1. orthorhombic BiCdCsTe3 in Cmcm, No. 63: r²SCAN+rVV10 E_f -0.69 eV/atom
2. orthorhombic GeNi5Pt6 in Immm, No. 71: r2SCAN meta-GGA E_f -0.17 eV/atom
3. CsSbCl4 in C2/m: vdW-DF3-opt2 E_f -1.49 eV/atom
4. Fe2O4Si olivine: r²SCAN+U E_f -2.20 eV/atom [experimental value: formation enthalpy -1479.3 kJ/mol (fayalite, 298 K)]
5. zinc blende GaN in F-43m, No. 216, non-spin-polarized: r²SCAN+rVV10 E_f -0.69 eV/atom [experimental value: GaN (P63mc): formation enthalpy -130 kJ/mol, or -0.67 eV per atom (a quantity whose measured values have been debated)]
6. tetragonal AgCuSnTe4Zn in I-4, No. 82: r2SCAN meta-GGA E_f -0.27 eV/atom
7. orthorhombic Lu5Pd4Si6 in Immm, No. 71: r2SCAN meta-GGA E_f -0.99 eV/atom
8. triclinic Ge15PtSe8Te8 in P1, No. 1: r²SCANh E_f -0.07 eV/atom
9. zircon-type AsO4Sc: r2SCAN meta-GGA E_f -2.46 eV/atom
10. Cd3BeSe4 in I-42m: HSE06 hybrid DFT E_f -0.78 eV/atom
11. InAl2P3 in Cc: r²SCAN+rVV10 E_f -0.60 eV/atom
12. monoclinic Ca3O12PbTi4 in Pm, No. 6: r2SCAN meta-GGA E_f -3.20 eV/atom